a learned potential (on structures that it relaxed and DFT didn't) gives Ca3VN3 (Cmcm) (ion: Cu, by: interstitial, directions: 1) a migration barrier for interstitial Cu along the easiest path, by a learned potential of 0.55 eV. r²SCAN gives HfTeO5 (P21/c) a magnetic moment of 0.00 μB per atom. r²SCAN predicts that the (33-1) surface of GaAl2As3 (Cc) has a surface energy of 0.81 J/m². r²SCAN gives the (001) surface of Y17BiIr6O36 (P1) a surface energy of 1.19 J/m². r2SCAN+rVV10 gives inverse perovskite Sr3SnO a density of 4.92 g/cm³, an energy above competing phases of -65 meV/atom and a cohesive energy of 4.17 eV/atom. When it is measured, the density is 4.78 g/cm³ (perovskite type). r²SCAN predicts that the (321) surface of ScRh4In3 (Im-3m) has a surface energy of 1.64 J/m². the study of adsorption in BEEF-vdW (on RPBE's structures) predicts that the (110) surface of NbPt2 (Immm) has a spread of the adsorption energy of CO over BEEF-vdW's ensemble of 0.14 eV. r²SCAN predicts that Sc15HfW16N48 (P1) has a shear modulus of 70 GPa and a Young's modulus of 187 GPa. r2SCAN+rVV10 predicts that the (010) surface of beta-SnS (Cmcm) has a surface energy of 0.26 J/m². HSE predicts that GdBiO3 (R-3) has a calculated least direct gap of 3.89 eV and a calculated band gap with spin-orbit coupling of 3.68 eV. When GdBiO3 (fluorite-type cubic, Fm-3m) is measured, the band gap is 2.25 eV (powder, UV-Vis diffuse reflectance). r²SCAN predicts that La28IrPd11 (Cm) has a density of 7.10 g/cm³, an energy above competing phases of -3 meV/atom, a cohesive energy of 4.60 eV/atom and a states at Fermi level of 1.01 per eV per atom. r²SCAN predicts that the (112) surface of FeCoAl2 (P4/mmm) has a work function of 4.28 eV.